{"compound": "Be1 C2 Li2 O6", "space_group": "No. 5", "method": "PBE0", "volume [Å³ per atom]": 9.5}
{"compound": "B3O3S", "space_group": "P-1", "method": "r2SCAN+rVV10", "volume [Å³ per atom]": 11.8}
{"compound": "Al2 O13 V4", "space_group": "No. 12", "method": "DFT-PBE", "density [g/cm³]": 1.83, "energy above competing phases [meV/atom]": 18, "cohesive energy [eV/atom]": 6.14}
{"compound": "strontium hydride", "space_group": "No. 166", "method": "HSEsol", "formation energy [eV per atom]": -0.57, "lab value": "SrH2 (Pnma): formation enthalpy = -176 kJ/mol (298 K, calorimetry)"}
{"compound": "LuCmO₃", "space_group": "No. 63", "method": "DFT-r2SCAN", "formation energy [eV per atom]": -3.62}
{"compound": "rucklidgeite (PbBi₂Te₄)", "space_group": "No. 166", "method": "r2SCAN+rVV10", "theoretical band gap [eV]": 0.78, "lab value": "band gap = 0.23 eV (an indirect gap, at 17 K, by angle-resolved photoemission, on a single crystal)"}
{"compound": "BaHg2Sn2", "space_group": "P4/nmm", "method": "the RPA on formation and cohesion (on PBEsol's orbitals)", "remark": "from white Sn", "formation energy by the RPA [eV per atom]": -0.47}
{"compound": "MgNb2N4", "space_group": "Fd-3m", "method": "DFT-r2SCAN", "volume [Å³ per atom]": 12.2}
{"compound": "pyrochroite (manganese hydroxide)", "space_group": "No. 164", "method": "DFT-PBE", "largest atomic moment [μB]": 4.19, "magnetisation [T]": 0.00, "lead of parallel spins over the best other order [meV per magnetic atom]": -27, "lab value": "ordered moment = 4.9 μB (trigonal, for Mn, 4.2 K)"}
{"compound": "K3Mn2P2F", "space_group": "I4/mmm", "system": "transition: Néel", "method": "r2SCAN fit to orders, mean field", "mean-field Néel temperature by the fit to orders [K]": 1549}
{"compound": "Ge1 Li2 Zn1", "space_group": "No. 216", "method": "DFT-r2SCAN", "formation energy [eV per atom]": -0.36}
{"compound": "Co1 Sb2 Sc6", "space_group": "No. 189", "method": "DFT-PBE", "magnetic moment [μB per atom]": 0.00}